crystal, symmetry, system, method, remark, volume per atom [Å³ per atom], experimental value
Ba3Ru2O7, I4/mmm, +1% uniaxial strain along [001], MACE-MPA-0 (machine-learned potential), -, 14.9, -
Ge4Si, Imma, under biaxial strain of -1% in the (010) plane, PBE, -, 22.9, -
AgCrSeTe, R3m, -, PBEsol, -, 26.2, -
wurtzite InP, P63mc, -, PET-MAD-S 1.6 (machine-learned potential), -, 25.7, InP (F-43m): volume 25.03 Å³/atom (diffraction)
α-Co, -, -, WC, -, 10.4, volume 11.08 Å³/atom (diffraction)
Ca2Cr2O5, Pbam, -1% biaxial strain in the (001) plane, PBEsol, not the ground state, 11.3, -
SnPbSeTe, Pmm2, -, LDA, -, 29.5, -
NbTa, P4/mmm, -, PBE, -, 18.5, -
BeF2, P6222, -, PET-MAD-S 1.6 (machine-learned potential), -, 12.1, volume 12.43 Å³/atom (diffraction)
MgZnO2, P3m1, under biaxial strain of +1% in the (0001) plane, WC, -, 12.0, -
CuMnO2, P-1, under biaxial strain of +1.2% in the (100) plane, PET-OMat-S (machine-learned potential), -, 12.3, unstrained CuMnO2 (C2/m): volume 11.38 Å³/atom (diffraction)
PbHgSSe, R3m, -, LAK, -, 33.9, -
Na3Ag2Cl5, C2/m, +1.5% uniaxial strain along [001], PET-OMat-S (machine-learned potential), -, 22.8, -
Zr2SiGeO8, Pmmm, -, PET-MAD-S 1.6+D3(BJ) (machine-learned potential), -, 10.8, -
hexagonal MgB2, -, -, PBE, -, 9.6, volume 9.68 Å³/atom (diffraction)
KBe2BO3F2, R-3c, -, PBEsol, -, 11.8, "volume 11.75 Å³/atom (291 K, diffraction)"